HSE06 hybrid DFT run on Pb2CdSnTe4 (lead cadmium tin telluride) (R3m) finished: formation energy from the elements = -0.40 eV/atom
RPA@r²SCAN run on intermetallic HfCd (P4/nmm) (remark: doubtful: it includes the strain energy of another functional's geometry) finished: formation energy from the elements = -0.08 eV/atom
MS2 run on Li2Ge2Te3 (C2/m) finished: formation energy from the elements = -0.39 eV/atom
vdW-DF-cx run on Co3CuAl4 (Pmmm) (remark: doubtful: it includes the strain energy of another functional's geometry) finished: formation energy from the elements = -0.49 eV/atom
HSE06 hybrid DFT run on I6InK2Sb (R3) finished: formation energy from the elements = -0.97 eV/atom
optB86b-vdW run on Mg4Pd3Au (R-3m) (remark: doubtful: it includes the strain energy of another functional's geometry) finished: formation energy from the elements = -0.69 eV/atom
r2SCAN meta-GGA run on WCu3 (P4/mmm) finished: formation energy from the elements = 0.21 eV/atom
BEEF-vdW run on Ca2Co3NiSi4 (calcium cobalt nickel silicide) (C222) (remark: doubtful: it includes the strain energy of another functional's geometry) finished: formation energy from the elements = -0.56 eV/atom
DFT (PBEsol) run on TaMoRuIr5 (Pmm2) finished: formation energy from the elements = -0.45 eV/atom
HSE06 hybrid DFT run on intermetallic YMgAl4 (F-43m) (remark: doubtful: it includes the strain energy of another functional's geometry) finished: formation energy from the elements = -0.28 eV/atom
PET-OMat-S (machine-learned potential) run on L10 FeNi (remark: not the ground state) finished: formation energy from the elements = -0.06 eV/atom
r²SCAN+D3(BJ) run on Ca6I6O2S (P-31m) finished: formation energy from the elements = -2.26 eV/atom
OFR2 run on Sn3HgZn3S7 (tin mercury zinc sulfide) (R3m) (remark: doubtful: it includes the strain energy of another functional's geometry) finished: formation energy from the elements = -0.45 eV/atom
r²SCAN+SOC run on intermetallic IrRh6In (P4/mmm) finished: formation energy from the elements = -0.13 eV/atom
DFT (PBEsol) run on Cs2PtTe2 (cesium platinum telluride) (Immm) finished: formation energy from the elements = -0.82 eV/atom
DFT (PBEsol) run on intermetallic Fe2CoPd (P-6m2) finished: formation energy from the elements = 0.11 eV/atom
HSE06+D3(BJ) run on CTe2 (R-3c) (remark: doubtful: it includes the strain energy of another functional's geometry) finished: formation energy from the elements = 1.31 eV/atom
DFT (PBEsol) run on ordered CdS0.75Te0.125Se0.125 (Pm) finished: formation energy from the elements = -0.56 eV/atom
r2SCAN meta-GGA run on Ba2BiCu2F2Sb (P4mm) finished: formation energy from the elements = -1.83 eV/atom
BEEF-vdW run on Ba3Cu2O5 (barium copper oxide) (Immm) (remark: doubtful: it includes the strain energy of another functional's geometry) finished: formation energy from the elements = -1.91 eV/atom
SCAN run on ILu3O4 (P4/mmm) finished: formation energy from the elements = -3.40 eV/atom
r2SCAN meta-GGA run on URh2Si2 (uranium rhodium silicide) (Fmmm) finished: formation energy from the elements = -0.97 eV/atom
MS-B86bl run on AsCuSe4 (C2/m) (remark: doubtful: it includes the strain energy of another functional's geometry) finished: formation energy from the elements = 0.13 eV/atom
MACE-MPA-0 (machine-learned potential) run on K2S5 (potassium sulfide) (C2/m) finished: formation energy from the elements = -0.51 eV/atom; vs measured: K2S5 (P212121): formation enthalpy -469 kJ/mol (powder, 298.15 K, National Bureau of Standards selected value from evaluated thermochemical measurements)